Within r2SCAN+rVV10, the (001) surface of Cd2TeS (P-4m2) is found to have a specific surface energy of 0.54 J m⁻².
monoclinic Cd2InLiMgS5 (Pm) was studied in r2SCAN+rVV10, where its ΔEf equals -1.00 eV atom⁻¹.
A (211) slab of cubic Ge6Ir7Mn4 (Im-3m) (slab: large) was studied in RPBE, where its ΔE_H (RPBE) equals -0.57 eV.
Within r²SCAN, orthorhombic AlGaO3 (Pna21) is found to have a donor level depth EC − ED (hydrogenic model) of 35.7 meV, a donor Bohr radius of 15.3 Å and a static dielectric constant for point-charge screening of 13.1.
Within r²SCAN, orthorhombic BNbNi (Cmcm) is found to have a mean atomic volume of 11.1 Å³/atom. Experimentally, it has a volume of 11.41 Å³/atom (diffraction).
Within HSE, tetragonal copper(I) vanadate (I-42m) is found to have a mean atomic volume of 11.9 Å³/atom.
A (210) slab of cubic LiMg2Ni (Fm-3m) (spin polarization neglected) was studied in r²SCAN, where its specific surface energy equals 1.07 J m⁻².
Within r2SCAN+rVV10, tetragonal AgK5O2S (P4/mmm) is found to have a bulk modulus K of 29 GPa.